Compound	Space group	System	Theory	Remark	V/N [A^3/atom]	lab value
monoclinic BaGa2As2	P2_1/c	-	GGA-PBEsol	-	25.3	volume = 25.62 Å³/atom (200 K, diffraction)
orthorhombic InGaPSb	Pmm2	-2.4% biaxial strain in the (001) plane	CHGNet 0.3.0 (machine-learned potential)	doubtful: it relaxed to a cell whose proportions differ from the given one's by over 8%	26.9	-
rhombohedral sodium indate (NaInO2)	R-3m	-	SevenNet-0 (machine-learned potential)	-	12.9	-
cubic manganese ferrite (MnFe2O4)	F-43m	-	GGA-PBEsol	-	10.2	MnFe2O4 (Fd-3m): volume = 10.96 Å³/atom (diffraction)